Calculations on Al2PBi (I-42d) (+1.5% uniaxial strain along [001]) with HSE06 yield a calculated smallest direct gap of 1.585 eV. Calculations on Cd2Mg4S3Se3 (P3m1) with HSE06 yield a calculated smallest direct gap of 2.491 eV. With HSE06, we obtain for GaNbO4 (C2/m) (+3% biaxial strain in the (010) plane) a calculated smallest direct gap of 5.575 eV, an energy relative to the unstrained cell of 19.11 meV/atom and a mean in-plane stress, positive in tension of 7.542 GPa. With PBEsol, we obtain for MgZn4O5 (I4/mmm) (+0.75% biaxial strain in the (100) plane) a calculated smallest direct gap of 2.266 eV. When Zn0.8Mg0.2O (alloy, Fm-3m) is measured, the smallest direct gap is 4.73 eV (film, abstract says band gap). Calculations on tetragonal Li$_2$TlGaS$_4$ (I$\bar{4}$, #82) (on the lattice of Li2TlGaSe4) with HISS yield a calculated smallest direct gap of 2.858 eV. With HSE06, we obtain for Ca6HfO8 (Fm-3m) a calculated smallest direct gap of 5.847 eV. Calculations on tetragonal BaScGeF (P4/nmm, #129) (+2% biaxial strain in the (110) plane, other dimensions held) with r²SCAN yield a calculated smallest direct gap of 0.989 eV. With HSE06, we obtain for rhombohedral MgHg$_2$Zn$_4$O$_7$ (R3m, #160) a calculated smallest direct gap of 0.648 eV.